* LiTaOsGe in F-43m, on the lattice of LiTaOsSi: DFT-HSE06 calculated smallest direct gap 2.324 eV
* tetragonal TiNbMoZn in P4mm, No. 99, -3% uniaxial deformation along [001], cell otherwise fixed: DFT-r2SCAN mean distance to the nearest neighbour 2.711 Å, shortest distance from Mo to its first shell of neighbours 2.714 Å, longest distance from Mo to its first shell of neighbours 3.259 Å
* hexagonal Ti2Se in P63/mmc, No. 194: DFT-HSE06 volume 17 Å³ per atom [experimental value: Ti2Se (Pnnm): volume 16.46 Å³/atom (diffraction)]
* hcp palladium: DFT-r2SCAN density 11.73 g/cm³, mean distance to the nearest neighbour 2.742 Å, lattice constant a 2.742 Å, lattice constant c 4.624 Å, mean distance from the Pd site to its 12 nearest neighbours 2.772 Å [experimental value: Pd (Fm-3m): density 12 g/cm³ (near STP)]
* monoclinic ordered SrMgPdSn0.5Ge1.5 in C2, No. 5: DFT-r2SCAN density of states within about 0.4 eV of the Fermi level 0.377 states/eV per atom, highest zone-centre vibration of the computed cell 284.6 cm⁻¹, energy of mixing from SrMgPdGe2 and SrMgPdSn2 in the I-4m2 structure 5.223 meV/atom
* ScGa4N5 in I-4m2: DFT-PBEsol bulk modulus 177 GPa
* tetragonal Ag2CuAsTe4 in I-4, No. 82, +1% biaxial strain parallel to (110): DFT-PBEsol (remark: without LO-TO splitting) highest zone-center phonon frequency 187 cm⁻¹
* hexagonal Pt5In in P-62m, No. 189: DFT-r2SCAN lattice constant a 4.878 Å, lattice constant c 4.653 Å, density 18.88 g/cm³, mean distance to the nearest neighbour 2.793 Å
* Ge3N2 in R-3m: DFT-PBEsol density of states within about 0.2 eV of the Fermi level 0.290 states/eV per atom
* trigonal ZrPd2O6 in P-31m, No. 162, +1% uniaxial deformation along [1-100], cell otherwise fixed: DFT-PBEsol lowest optical phonon at the zone centre (negative if imaginary) 191.6 cm⁻¹
* rhombohedral NbSi3C4 in R3m, No. 160: RPA@r2SCAN formation energy -0.1 eV per atom
* cubic ZnIr2Ga in Fm-3m, No. 225, in the ZnCo2Ga lattice: MS2 density of states within about 0.2 eV of the Fermi level 0.184 states/eV per atom, mean Fermi velocity 11.82 10⁵ m/s
* Sr2STe in P4/mmm, on the lattice of Ba2STe: DFT-r2SCAN calculated band gap 2.7 eV
* monoclinic MgHgZnTe3 in Cm, No. 8: DFT-r2SCAN lowest optical phonon at the zone centre (negative if imaginary) 30.19 cm⁻¹, mean lattice thermal conductivity at 300 K 2.059 W/(m K), mean lattice thermal conductivity at 300 K with a single isotope of each element 2.082 W/(m K)
* monoclinic Cd3Ga3Sb3Se2S in Cm, No. 8: DFT-r2SCAN mean electron effective mass 0.06 electron masses
* Mg2Hg2Se3S in Pm: DFT-r2SCAN mean electron effective mass 0.14 electron masses